Calculated properties

Compound, Space group, Case, Theory, Mean atomic volume [Å3/atom], experiment
magnesium cadmium zinc oxide Mg2CdZnO4, #99, -, DFT-PBEsol, 11, -
MgZn3O4, P3m1, +1.6% uniaxial strain along [1-100], DFT (LDA), 11, -
corundum-type vanadium sesquioxide, -, FM ordering, DFT-PBE, 10, V2O3 (R-3c): volume 9.91 Å³/atom (diffraction)
PbSnSTe, R3m, -, revPBE, 31, -
Cs2SnGeBr6, #83, (100) plane strained biaxially by +0.8%, DFT-PBEsol, 36, -
Zn3STe2, #21, (001) plane strained biaxially by +2.4%, DFT-PBEsol, 25, -
YBiSbO4Br, #139, -, DFT-PBEsol, 16, -
Zr4Nb2C3N3, P-3m1, P-3m1 order with 33% unlike pairs, PET-OMat-S (machine-learned potential), 12, -
magnesium zinc oxide MgZnO2, #166, -, DFT-PBE, 10, -
niobium molybdenum nitride NbMoN2, #164, -3% uniaxial deformation along [0001], DFT-PBEsol, 10, -
tin carbide, #186, -, MACE-MPA-0 (machine-learned potential), 16, -
NaLiMg2F6, Amm2, -, DFT-r2SCAN, 10, -
Ti3Mo3Al2C4, P3m1, -, DFT-PBEsol, 12, -
cobalt ruthenium silicide Co2RuSi6, #164, -, PET-OMat-S (machine-learned potential), 14, -
orthorhombic barium titanate, -, (100) plane strained biaxially by -1.2%, revPBE, 14, unstrained BaTiO3 (Amm2): volume 12.85 Å³/atom (diffraction)
HfZrO4, Pmmn, -, BLYP, 12, -